First-principles data

Li2BaEuSb2 (space group P-3m1) by r2SCAN+rVV10 → shear modulus 27.9 GPa, E 66 GPa
ScNi (space group Cmcm) by r2SCAN → calculated E_gap 0.0 eV
LiRhTiO4 (space group Pmc21), no spin by r2SCAN → V/N 10 Å³ per atom
RbTbZnTe3 (space group Cmcm) by r2SCAN → E_f -1.3 eV/atom
V2O3F (space group Pc) by r2SCAN+U → E_f -2.6 eV/atom
K2PtBi2 (space group Cmcm) by r2SCAN+rVV10 → bulk modulus 19 GPa
manganese(III) oxide (space group Cc) by r2SCAN+U → V/N 10 Å³ per atom; vs lab value: Mn2O3 (Ia-3): volume 10.48 Å³/atom (diffraction)
Mg7Fe3O10 (space group P-3m1) by r2SCAN → E_f -2.5 eV/atom